Calculated properties

[DFT (r2SCAN)] Be2Sn2SSe3 (space group P3m1): calculated lowest direct bandgap = 0.473 eV
[DFT-LDA] Bi2Te2Se (space group Immm) (remark: without LO-TO splitting): highest Γ-point phonon frequency = 136 1/cm [expt.: Bi2Te2Se (R-3m): highest zone-centre phonon 154.7 cm⁻¹ (4 K, Raman scattering)]
[DFT (r2SCAN)] ZnSn2O3 (space group C2/m): average volume per atom = 16.7 Å^3/atom
[HSE06+D3(BJ)] ThOHCl (space group R-3m): lowest optical phonon frequency at Γ (imaginary shown as negative) = 69.49 1/cm
[DFT-LDA] AlGa3As2Sb2 (space group Pmm2), under biaxial strain of +0.8% in the (100) plane: E_strain = 1.254 meV per atom, average in-plane stress (tensile positive) = 1.010 GPa
[r²SCANh] Al2PAs (space group P3m1): calculated lowest direct bandgap = 2.987 eV
[DFT (r2SCAN)] IrRuTiMg (space group F-43m), under biaxial strain of +2% in the (111) plane, other dimensions fixed: lowest optical phonon frequency at Γ (imaginary shown as negative) = 148.2 1/cm
[MS-PBEl] ZrPbO4 (space group I41/a): average volume per atom = 12.5 Å^3/atom
[DFT (r2SCAN)] SrBaO4 (space group Amm2): maximum zone-centre phonon frequency ω_max of the modelled cell = 922.1 1/cm
[PBEsol+SOC] RhSrO3 (space group Imma): density of states within about 0.2 eV of the Fermi energy = 0.716 states/eV per atom, highest spin moment of any atom = 0.478 μ_B, maximum absolute local orbital moment = 0.040 μ_B
[DFT (r2SCAN)] NiTaGe (space group P-6m2): density of states within about 0.2 eV of the Fermi energy = 0.564 states/eV per atom, mean carrier speed at the Fermi energy = 2.469 10⁵ m/s
[hybrid DFT (HSE06)] CdO (space group I4/m) (remark: without LO-TO splitting): highest Γ-point phonon frequency = 561 1/cm [expt.: CdO (rocksalt, Fm-3m): highest zone-centre phonon 262 cm⁻¹ (infrared measurements)]
[r²SCAN+D3(BJ)-ATM] TeSe3O8 (space group C2): hole effective mass (harmonic mean over directions) = 2.457 mₑ
[MACE-MPA-0 (machine-learned potential)] NiNb (space group Cmcm): lowest optical phonon frequency at Γ (imaginary shown as negative) = 102.6 1/cm
[DFT (PBEsol)] ScAu4 (space group I4/m), +2.4% uniaxial strain along [110]: lowest optical phonon frequency at Γ (imaginary shown as negative) = 75.75 1/cm
[OFR2] Cd3Hg2Te5 (space group R3m) (remark: doubtful: it includes the strain energy of another functional's geometry): E_form = -0.35 eV per atom